At the r2SCAN+rVV10 level, C<sub>15</sub>H<sub>10</sub>ClFO<sub>2</sub>S (space group No. 2) shows an enthalpy of formation of -0.16 eV/atom.
According to DFT (r2SCAN), TaV4Fe5 (space group P4/mmm) has an average volume per atom of 13.0 A^3/atom.
At the DFT (r2SCAN) level, KCoTiSe3 (space group P21/m) shows a [101] hole mass of 1.3 m_e and a m<sub>h</sub>* along b of 1.7 m_e.
According to DFT (r2SCAN), La<sub>2</sub>Pt<sub>4</sub>Ge<sub>3</sub>Bi (space group No. 115) has a lanthanum electric field gradient (V<sub>zz</sub>) of 6.12 ×10²¹ V/m², a quadrupole asymmetry parameter for lanthanum of 0.29, a La quadrupolar coupling constant C<sub>Q</sub> (absolute value) of 30.5 MHz, a highest NQR transition frequency for La of 6.47 MHz, a bismuth electric field gradient (V<sub>zz</sub>) of -32.9 ×10²¹ V/m² and a quadrupole asymmetry parameter for bismuth of 0.00.
At the r2SCAN+rVV10 level, Bi<sub>2</sub>AuPtSr (space group No. 11) shows a worst-axis resistivity scaling figure of merit ρ<sub>0</sub> × λ of 49.8 ×10⁻¹⁶ Ω m².
At the DFT (r2SCAN) level, RuNi<sub>2</sub>Ta (space group No. 123) shows a real part ε<sub>1</sub> of the complex permittivity for 633 nm light of 2.3 and an ε″(633 nm) of 45.
According to DFT (r2SCAN), SrIrInSn (space group R3m) has a ratio of absorption cross-section to particle volume for a small sphere suspended in water at wavelengths of 400 to 700 nm of 27 μm²/μm³ and a ratio of absorption cross-section to particle volume for a small sphere suspended in water at wavelengths of 700 to 1350 nm of 7.3 μm²/μm³.
At the r2SCAN+rVV10 shifted to the HSE06 gap level, PbLa2I2 (space group P-3m1) shows a calculated offset of the absorption onset above the band gap of 0.25 eV, a direct absorption edge (α = 10 μm⁻¹) of 0.83 eV, a direct-transition absorption coefficient α(589 nm) of 21 per μm and an ideal solar conversion efficiency of a 0.5 micron thick PV cell without phonon-assisted absorption of 11.1 %.
According to DFT (r2SCAN), WInBiO<sub>6</sub> (space group No. 163) has an average volume per atom of 13.7 A^3/atom.
At the DFT (r2SCAN) level, RbCs<sub>2</sub>SiF<sub>7</sub> (space group No. 65) shows a shortest Si–F bond length of 1.69 angstrom, a shortest Rb–F bond length of 2.92 angstrom and a shortest Cs–F bond length of 2.93 angstrom.
According to r2SCAN shifted to the HSE06 gap, SnAg<sub>2</sub>BaS<sub>4</sub> (space group No. 23) has a zero-frequency electronic refractive index of 2.42, an ε<sub>inf</sub> of 5.84, an index of refraction at 589 nm of 2.59, a long-wavelength Δn of 0.140, a Δn at 589 nm of 0.174 and a direct absorption edge (α = 1 μm⁻¹) of 2.80 eV.
According to DFT (r2SCAN), Sc<sub>8</sub>Ge<sub>3</sub>Se<sub>4</sub>S (space group No. 166) has an enthalpy of formation of -1.59 eV/atom.
According to r2SCAN shifted to the HSE06 gap with spin–orbit coupling, TaInBi<sub>2</sub>O<sub>7</sub> (space group No. 74) has a zero-frequency electronic refractive index of 2.44, an ε<sub>inf</sub> of 5.97, an index of refraction at 589 nm of 2.59, a long-wavelength Δn of 0.044, a Δn at 589 nm of 0.066 and a V<sub>d</sub> of 12.
At the DFT (r2SCAN) level, Ca2NiCu3Sb4 (space group P-4m2) shows an average volume per atom of 21.1 A^3/atom.
At the DFT (r2SCAN) level, Pt<sub>2</sub>RhRu (space group No. 8) shows an electronic density of states N(E<sub>F</sub>) with SO coupling of 1.05 per eV per atom and a cohesive energy including spin-orbit coupling of 5.42 eV/atom.
According to DFT (r2SCAN), NbCu<sub>2</sub>NdBa<sub>2</sub>O<sub>8</sub> (space group No. 123) has an incompressibility of 139 GPa.
At the DFT (r2SCAN) level, SnO(SO4) (space group C2/c) shows an electron DOS effective mass of 0.62 m_e, an effective density of states in the conduction band at room temperature of 1.2e+19 cm^-3, an energy separation between the two lowest conduction bands of 2.63 eV, a hole effective mass of 7.1 m_e, a DOS effective mass m*<sub>DOS</sub> (holes) of 14 m_e and an effective density of states at the valence band edge at room temperature of 1.3e+21 cm^-3.
At the DFT (r2SCAN) level, Pd<sub>5</sub>As (space group No. 12) shows a plasma energy ħω_p of 3.54 eV, a r.m.s. Fermi speed of 3.85 ×10⁵ m/s, a λ × ρ<sub>0</sub> of 15.9 ×10⁻¹⁶ Ω m², a lowest plasma frequency ω<sub>p</sub> of 3.39 eV, a Drude plasma energy (maximum over directions) of 3.72 eV and a figure of merit ρλ along the optimal transport axis of 14.5 ×10⁻¹⁶ Ω m².
According to DFT (r2SCAN), Ga<sub>3</sub>Cu<sub>4</sub>Ca<sub>2</sub> (space group No. 64) has a ratio of absorption cross-section to particle volume for a small sphere suspended in water at wavelengths of 400 to 700 nm of 24 μm²/μm³ and a ratio of absorption cross-section to particle volume for a small sphere suspended in water at wavelengths of 700 to 1350 nm of 2.9 μm²/μm³.
At the DFT (r2SCAN) level, N<sub>2</sub>H<sub>10</sub>In<sub>2</sub>B<sub>2</sub>P<sub>4</sub>O<sub>18</sub> (space group No. 2) shows an average volume per atom of 9.8 A^3/atom. Measurements on it find a volume of 9.77 Å³/atom (293 K, diffraction).
At the DFT (r2SCAN) level, Pd<sub>3</sub>YSi (space group No. 99) shows a ratio of absorption cross-section to particle volume for a small sphere suspended in water at wavelengths of 400 to 700 nm of 22 μm²/μm³ and a ratio of absorption cross-section to particle volume for a small sphere suspended in water at wavelengths of 700 to 1350 nm of 4.4 μm²/μm³.
According to DFT (r2SCAN), ZnZr<sub>2</sub>Si (space group No. 11) has a worst-axis resistivity scaling figure of merit ρ<sub>0</sub> × λ of 38.4 ×10⁻¹⁶ Ω m².
At the hybrid DFT (HSE06) level, CoMn4O8 (space group R-3m) shows a largest magnitude of the magnetisation integrated over one Mn-centred atomic sphere of 4.30 Bohr magnetons and a largest magnitude of the magnetisation integrated over one Co-centred atomic sphere of 2.59 Bohr magnetons.
According to r2SCAN+rVV10, Cd<sub>2</sub>MgCs<sub>3</sub>Cl<sub>9</sub> (space group No. 164) has a magnesium electric field gradient (V<sub>zz</sub>) of 0.039 ×10²¹ V/m², a quadrupole asymmetry parameter for magnesium of 0.00, a Mg quadrupolar coupling constant C<sub>Q</sub> (absolute value) of 0.189 MHz, a highest NQR transition frequency for Mg of 0.057 MHz, a cadmium electric field gradient (V<sub>zz</sub>) of -0.131 ×10²¹ V/m² and a quadrupole asymmetry parameter for cadmium of 0.00.